Calculated properties

orthorhombic GaMn2Si (Pmn2_1, no. 31) (spins alternating (100) planes) was studied in r2SCAN meta-GGA, where its magnetic moment equals 0.00 μB per atom.
tetragonal ordered SnS0.2Te0.8 (I4/mmm, no. 139) was studied in GGA-PBE, where its volume equals 31.5 Å³ per atom.
Within r2SCAN meta-GGA, tetragonal CaH4Rb2 (I4/mmm, no. 139) (-3% biaxial strain in the (110) plane) is found to have a volume of 20.3 Å³ per atom. When unstrained CaH4Rb2 (I4/mmm) is measured, the volume is 21.43 Å³/atom (diffraction).
tetragonal ordered GaP0.5As0.5 (P-4m2, no. 115) (on the lattice of In2PAs) was studied in GFN1-xTB (tight binding), where its elastic constant C44 equals 27.84 GPa, its Poisson's ratio (Hill average) equals 0.148, its longitudinal speed of sound in a polycrystal equals 4.058 km/s, its transverse speed of sound in a polycrystal equals 2.608 km/s and its elastic Debye temperature equals 283.4 K.
GaAl2PAs2 (P3m1) (-3.6% biaxial strain in the (0001) plane, other dimensions held) was studied in GGA-PBEsol, where its mean distance to the nearest neighbour equals 2.353 Å, its shortest distance from P to its first shell of neighbours equals 2.325 Å and its longest distance from P to its first shell of neighbours equals 2.337 Å.
orthorhombic P4Sr3 (Fdd2, no. 43) was studied in HSE06@PBE, where its computed band gap equals 1.50 eV.
Within SevenNet-0 (machine-learned potential), orthorhombic Ag6BiGa (Pmm2, no. 25) (-2.25% biaxial strain in the (001) plane) is found to have a volume of 19.8 Å³ per atom.
orthorhombic AgH2AlCO5 (Imma, no. 74) was studied in PBE+D3(BJ), where its volume equals 10.2 Å³ per atom.
tetragonal LaNaO6Zr2 (P4/mmm, no. 123) (on the lattice of NaLaTi2O6) was studied in GGA-PBEsol (remark: doubtful), where its hole mass (harmonic mean over directions) equals 0.646 m_e.
Within r2SCAN meta-GGA, rutile GeO2 (P42/mnm) (remark: doubtful) is found to have a hole mass (harmonic mean over directions) of 1.291 m_e.
Within PET-OMAD-S (machine-learned potential), AgCdC12 (P6/mmm) (remark: without LO-TO splitting) is found to have a highest zone-center phonon of 1544 cm⁻¹.
Within PBE+U, monoclinic AgFe4O12V3 (C2/m, no. 12) is found to have a magnetic moment of 0.10 μB per atom.
Within PBE+U, NaBa3VO6 (R-3c) is found to have a largest spin moment on one atom of 0.000 μB.
SnGe2SiO8 (C2) was studied in MACE-MPA-0 (machine-learned potential), where its lowest optical phonon at the zone centre (negative if imaginary) equals 66.18 cm⁻¹.
Within PET-OMat-S (machine-learned potential), tetragonal ordered Ta0.5Nb0.5Cl4 (P422, no. 89) is found to have a volume of 32.7 Å³ per atom.
monoclinic ordered Hf0.5Zr0.25Ti0.25O2 (Pm, no. 6) (+1.6% uniaxial strain along [010]) was studied in B3LYP, where its computed band gap equals 4.90 eV.
Within r2SCAN meta-GGA, Ta3AlC2 (P63/mmc) (+3.6% biaxial strain in the (0001) plane) is found to have a density of states within about 0.4 eV of the Fermi level of 0.289 states/eV per atom, an energy relative to the unstrained cell of 46.28 meV/atom and a mean in-plane stress, positive in tension of 13.70 GPa.
Within GGA-PBE, TaIrCo2 (P4/mmm) (+1.12% shear strain between [110] and [001]) is found to have a mean distance to the nearest neighbour of 2.633 Å, a shortest distance from Ta to its first shell of neighbours of 2.633 Å and a longest distance from Ta to its first shell of neighbours of 2.661 Å.
Within GGA-PBEsol, a 2D sheet of ordered MoS1.5Se0.5 (remark: doubtful) is found to have an electron affinity of 4.44 eV.
Within DFT-LDA, SiO2 (P1) (-0.5% biaxial strain in the (001) plane) is found to have an electron effective mass of 2.62 electron masses. When SiO2 (amorphous) is measured, the electron mass is 0.5 m_e (film, tunnelling effective mass, thermally grown thin oxide, Fowler-Nordheim tunnelling).
Within RPBE, tetragonal Co2Ni2PdPt3 (P4mm, no. 99) is found to have a magnetic moment of 0.85 μB per atom.
tetragonal AsGaPt6 (P4/mmm, no. 123) was studied in PET-OMAD-S (machine-learned potential), where its formation energy equals -0.24 eV per atom.
rhombohedral MgSb2Si (R-3m, no. 166) was studied in PET-MAD-S 1.6 (machine-learned potential), where its volume equals 23.9 Å³ per atom.
monoclinic BiLaO6ScTi (Pm, no. 6) was studied in GGA-PBEsol, where its computed band gap equals 0.00 eV.